Task: estimate the HSE06 result for SrB2PtO6 [R-3, rhombohedral] (+1% biaxial strain in the (11-20) plane).
Answer: computed smallest direct gap 4.173 eV

Task: estimate the HSE06 result for BaSe3 [Cmcm].
Answer: computed smallest direct gap 1.087 eV
Measurements on BaSe3 (P-421m) find a smallest direct gap of 1.7 eV (powder, optical absorption edge).